Within PET-OMat-S (machine-learned potential), orthorhombic SnGe2N4 (space group Imma, No. 74) (+1% equibiaxial strain in (010)) is found to have a volume of 11.6 Å³ per atom.
orthorhombic ordered RhCd0.5Zn1.5 (space group Cmmm, No. 65) was studied in SevenNet-l3i5 (machine-learned potential) (remark: doubtful: it relaxed to a cell whose proportions differ from the given one's by over 8%), where its volume equals 15.0 Å³ per atom.
Within PET-OMAD-S (machine-learned potential), trigonal Hf2Nb2VN5 (space group P3m1, No. 156) is found to have a volume of 10.6 Å³ per atom.
V3Ag4 (space group P6/mmm) was studied in DFT (PBEsol), where its volume equals 15.1 Å³ per atom.
Within GFN1-xTB (tight binding), In3Al2P5 (space group I-4m2) (+2% biaxial strain in the (001) plane) is found to have a volume of 24.7 Å³ per atom.
Within PET-OMAD-S (machine-learned potential), trigonal CdZn5S5Se (space group P3m1, No. 156) is found to have a volume of 20.6 Å³ per atom.
Within DFT-LDA, hexagonal Ni2CuSn (space group P63/mmc, No. 194) is found to have a volume of 13.3 Å³ per atom. In the lab, Ni2CuSn (Fm-3m) shows a volume of 13.05 Å³/atom (diffraction).
orthorhombic ordered Ta0.5Nb1.5Ru (space group Amm2, No. 38) was studied in DFT (PBEsol), where its volume equals 16.2 Å³ per atom.
monoclinic GaAlB2P4 (space group Pm, No. 6) was studied in HSE06 hybrid DFT, where its volume equals 15.9 Å³ per atom.
Within WC, tetragonal La3Zn2 (space group I4/mmm, No. 139) is found to have a volume of 26.8 Å³ per atom.
Sr2IrAuC (space group P4/mmm) was studied in r2SCAN meta-GGA, where its volume equals 23.1 Å³ per atom.
tetragonal NbMoCu (space group P4/nmm, No. 129) was studied in HSE06 hybrid DFT, where its volume equals 15.1 Å³ per atom.
ZnP2 (space group P-3m1) was studied in r2SCAN+rVV10, where its volume equals 15.6 Å³ per atom. In the lab, ZnP2 (P41212) shows a volume of 19.99 Å³/atom (diffraction).
Within r2SCAN+rVV10+SOC, tetragonal Cs2PbF2Cl2 (space group I4/mmm, No. 139) is found to have a volume of 28.9 Å³ per atom.
Within DFT-LDA, tetragonal HfTaNbC3 (space group I4mm, No. 107) is found to have a volume of 11.2 Å³ per atom.
tetragonal SrMnIrP2 (space group I-4m2, No. 119) was studied in PET-OMat-S (machine-learned potential), where its volume equals 18.1 Å³ per atom.
orthorhombic In4As3Bi (space group Amm2, No. 38) was studied in SOGGA, where its volume equals 30.2 Å³ per atom.
monoclinic Na2Ni2PdSe4 (space group C2/m, No. 12) was studied in r2SCAN+rVV10, where its volume equals 20.7 Å³ per atom.
Within r2SCAN meta-GGA, tetragonal AgMg2AlO4 (space group I-42m, No. 121) is found to have a volume of 12.2 Å³ per atom.
Within rev-vdW-DF2, 1T-platinum disulfide (at a pressure of 4.5 GPa) is found to have a volume of 16.6 Å³ per atom. As measured, PtS2 (P-3m1) at ambient pressure has a volume of 18.26 Å³/atom (diffraction).
orthorhombic LaAlSe2 (space group Pmn21, No. 31) was studied in AM05, where its volume equals 23.4 Å³ per atom.
rhombohedral scandium fluoride (space group R-3c, No. 167) was studied in OFR2, where its volume equals 15.1 Å³ per atom. Experiment gives ScF3 (Pm-3m) a volume of 16.15 Å³/atom (300 K, diffraction).
Within HSE06 hybrid DFT, ZrRuSb (space group F-43m) is found to have a volume of 20.7 Å³ per atom.
Within DFT (PBEsol), trigonal GaB2NAs2 (space group P3m1, No. 156) is found to have a volume of 13.1 Å³ per atom.